Q: What does vdW-DF2, Reuss's bound, as under hydrostatic pressure give for tellurantimony (Sb2Te3)?
A: The bulk modulus is 18 GPa.
Measurements on Sb2Te3 (R-3m) find a bulk modulus of 44.8 GPa (single crystal).

Q: What does BLYP give for AuRbI3 in C2/m (remark: it relaxed far from the starting structure)?
A: The volume is 53.2 Å³/atom.
Experiment gives it a volume of 40.85 Å³/atom (295 K, diffraction).

Task: estimate the RPBE result for matlockite-type LaOCl.
Answer: energy of formation -3.02 eV/atom
In the lab, it shows a formation enthalpy of -1011 kJ/mol.

Task: estimate the revPBE+D3 result for IrEuGe3 in I4mm.
Answer: bulk modulus 104 GPa
When IrEuGe3 (I4mm) is measured, the bulk modulus is 101.4 GPa (powder, synchrotron XRD in neon).

Q: What does DFT (PBE) give for AuEuSb in P6_3/mmc?
A: The volume is 27.1 Å³/atom.
When it is measured, the volume is 26.70 Å³/atom (diffraction).

Task: estimate the r2SCAN+D3 result for Co2SiO4 in Pnma (remark: D3 may have made this false).
Answer: lattice constant a 10.192 Å, lattice constant b 5.971 Å and lattice constant c 4.784 Å
In experiments on Co2SiO4 (Pnma), a = 10.287, b = 5.989, c = 4.778 Å (55 K, diffraction, on the paper's own axes).

Q: What does optB86b-vdW give for hübnerite (WMnO4) (remark: in its own antiferromagnetic order)?
A: The net moment is 0.00 μB/atom.

Q: What does B3LYP give for CrPbO4 in P2_1/c (geometry optimized with r2SCAN)?
A: The calculated band gap is 3.24 eV.
Measurements on CrPbO4 (P21/c) find a band gap of 2.3 eV.

Q: What does rev-vdW-DF2 give for half-Heusler NiYSb?
A: The lattice constant a is 6.325 Å.
As measured, it has a = 6.312 Å (diffraction).

Q: What does vdW-DF-cx give for UAl3 in Pm-3m?
A: The lattice constant a is 4.246 Å.
Experimentally, it has a = 4.265 Å (powder, 293 K, X-ray diffraction).

Q: What does DFT-LDA give for Sn3CdCs2Se8 in P2_12_12_1?
A: The lattice constant a is 7.782 Å, the lattice constant b is 12.194 Å and the lattice constant c is 18.128 Å.
Experimentally, Sn3CdCs2Se8 (P212121) has a = 7.934, b = 12.734, c = 18.539 Å (293 K, diffraction, on the paper's own axes).

Q: What does optB88-vdW give for half-Heusler SnNiTi?
A: The volume is 17.4 Å³/atom.
Experiment gives it a volume of 17.47 Å³/atom (diffraction).

Task: estimate the B3LYP result for X2-Y2SiO5 in C2/c.
Answer: lattice constant a 14.482 Å, lattice constant b 6.823 Å, lattice constant c 10.559 Å and cell angle β 122.00 degrees
Measurements on Y2SiO5 (C2/c) find a = 14.406, b = 6.728, c = 10.421 Å (diffraction, on the paper's own axes).

Q: What does DFT (PBEsol) give for NiGd in Cmcm (remark: in its own antiferromagnetic order)?
A: The net moment is 0.00 μB/atom.
Measurements on it find a saturation moment per atom of 3.7 μB (bulk magnetization).

Q: What does vdW-DF2 give for L12 Pd3Fe?
A: The volume is 16.2 Å³/atom.

Task: estimate the PBE0 result for CoP3 in Im-3.
Answer: volume 14.0 Å³/atom
In the lab, it shows a volume of 14.33 Å³/atom (diffraction).

Q: What does r2SCAN0 give for CsIO3 in R3m?
A: The energy of formation is -0.94 eV/atom.
In the lab, CsIO3 (phase not stated) shows a formation enthalpy of -525.9 kJ/mol (298 K).

Task: estimate the r2SCAN+D4 result for covellite CuS in P63/mmc.
Answer: lattice constant a 3.755 Å and lattice constant c 16.252 Å
Experiment gives it a = 3.794, c = 16.351 Å (covellite).

Task: estimate the RPBE result for Ga4Mn in Im-3m.
Answer: volume 18.1 Å³/atom

Q: What does DFT (PBE) give for wakefieldite-(Nd) (VNdO4)?
A: The lattice constant a is 7.426 Å and the lattice constant c is 6.463 Å.
Measurements on it find a = 7.331, c = 6.436 Å (zircon, powder XRD Rietveld).

Task: estimate the revPBE result for B1 LiCl.
Answer: TO phonon at Γ 137 cm⁻¹
Experiment gives LiCl (Fm-3m) a zone-centre TO phonon of 191 cm⁻¹ (infrared reflectivity oscillator fit).

Task: estimate the DFT-LDA result for Hg3Bi2S2Cl8 in C2/m.
Answer: energy of formation -0.88 eV/atom

Task: estimate the LAK result for anti-NiAs-type CrH.
Answer: isotropic shear modulus 84.1 GPa, isotropic Young's modulus 177 GPa, isotropic Poisson's ratio 0.0525, elastic constant C11 173 GPa, elastic constant C12 -2.7 GPa and elastic constant C13 23.5 GPa

Task: estimate the revPBE result for Ru2CeSi2 in I4/mmm.
Answer: volume 17.3 Å³/atom
As measured, it has a volume of 17.15 Å³/atom (diffraction).